{"compound": "kamiokite (Fe2Mo3O8)", "method": "vdW-DF2", "a [angstrom]": 5.937, "lattice constant c [angstrom]": 10.106, "observed": "a = 5.782, c = 10.053 Å (kamiokite)"}
{"compound": "GeIn2Li2Se6", "space_group": "Cc, monoclinic", "system": "structure from r2SCAN with the rVV10 vdW correction", "method": "r2SCANh", "theoretical direct band gap [eV]": 2.20, "observed": "band gap 2.3 eV"}
{"compound": "K3SmAs2S8", "space_group": "C2/c", "method": "HSE", "a [angstrom]": 10.518, "lattice constant b [angstrom]": 19.384, "lattice constant c [angstrom]": 9.048, "lattice angle β [deg]": 117.93}
{"compound": "inverse Heusler CoFe2Ga", "method": "MS2", "remark": "in its own antiferromagnetic order", "magnetization M [μB per atom]": 0.00, "observed": "CoFe2Ga (L2_1, Fm-3m): saturation moment per atom 1.27 μB"}
{"compound": "cubic GeMg2", "method": "r2SCAN-L", "a [angstrom]": 6.331, "observed": "a = 6.389 Å (anti-fluorite, 298 K)"}
{"compound": "Ba2GdInSe5", "space_group": "Cmc2_1, orthorhombic", "method": "optB88-vdW", "E_form [eV/atom]": -1.73}
{"compound": "YGa", "space_group": "Cmcm", "method": "vdW-DF-cx", "a [angstrom]": 4.286, "lattice constant b [angstrom]": 10.797, "lattice constant c [angstrom]": 4.026, "observed": "a = 4.302, b = 10.86, c = 4.073 Å (on the paper's own axes)"}
{"compound": "chalcopyrite CuInSe2", "space_group": "I-42d", "method": "B3LYP", "theoretical VBM–CBM gap [eV]": 0.91, "observed": "band gap 1.0 eV"}
{"compound": "ZrSiO4", "space_group": "I41/amd", "method": "optB88-vdW", "bulk modulus K [GPa]": 214, "observed": "bulk modulus 234 GPa (zircon, single crystal, 298 K, assumed K' of 4; data considered anomalous, high-pressure X-ray diffraction)"}
{"compound": "α-Bi2Mg3", "space_group": "P-3m1, trigonal", "method": "LAK", "average volume per atom [Å³/atom]": 29.1}
{"compound": "Ni2TiIn", "space_group": "Fm-3m", "method": "optB86b-vdW", "a [angstrom]": 6.077, "observed": "a = 6.099 Å (Cu2MnAl type)"}
{"compound": "rock-salt HfN", "space_group": "Fm-3m", "method": "PBE+D3", "E_form [eV/atom]": -1.81, "observed": "formation enthalpy -369.3 kJ/mol (298 K)"}
{"compound": "B3 AlSb", "method": "HSE", "remark": "of the electrons alone, at long wavelengths", "refractive index n": 3.16, "Δn": 0.000, "observed": "refractive index 3.5 (at the band-gap photon energy)"}
{"compound": "Ni3Sn4", "space_group": "C2/m, monoclinic", "method": "PBE0", "E_form [eV/atom]": -0.26, "observed": "formation enthalpy -177.3 kJ/mol"}
{"compound": "Ba2BiInS5", "space_group": "Cmc2_1, orthorhombic", "method": "HSE", "a [angstrom]": 4.172, "lattice constant b [angstrom]": 18.478, "lattice constant c [angstrom]": 12.915, "observed": "a = 4.253, b = 18.252, c = 12.685 Å (293 K, diffraction, on the paper's own axes)"}
{"compound": "AlCV2 MAX phase", "method": "MS2", "a [angstrom]": 2.885, "lattice constant c [angstrom]": 13.063, "observed": "a = 2.914, c = 13.19 Å (211 MAX phase)"}
{"compound": "InSb-I", "method": "rev-vdW-DF2", "E_form [eV/atom]": -0.08, "observed": "formation enthalpy -30.5 kJ/mol (cubic, 298 K)"}
{"compound": "BrCdHgS", "space_group": "Cmmm, orthorhombic", "method": "BEEF-vdW", "average volume per atom [Å³/atom]": 30.3}
{"compound": "ClO8Pb2Se2V", "space_group": "P2_1, monoclinic", "method": "HSE06, corrected for spin-orbit coupling", "theoretical direct band gap [eV]": 2.88}
{"compound": "Nb4O15Sr5", "space_group": "P-3c1, trigonal", "method": "r2SCAN0", "a [angstrom]": 5.637, "lattice constant c [angstrom]": 22.850, "observed": "a = 5.655 Å (powder X-ray diffraction)"}
{"compound": "defect chalcopyrite CdIn2Te4", "method": "BEEF-vdW", "E_form [eV/atom]": -0.38}
{"compound": "Na2B8O13", "space_group": "P21/c", "method": "GGA-PBEsol", "a [angstrom]": 8.484, "lattice constant b [angstrom]": 17.900, "lattice constant c [angstrom]": 6.538, "lattice angle β [deg]": 95.72}
{"compound": "Ba2NbO6Tb", "space_group": "I4/m, tetragonal", "method": "r2SCAN+rVV10", "a [angstrom]": 5.953, "lattice constant c [angstrom]": 8.497, "observed": "a = 5.984, c = 8.482 Å (diffraction)"}
{"compound": "NaYbS2", "space_group": "R-3m", "method": "BLYP", "E_form [eV/atom]": -1.65}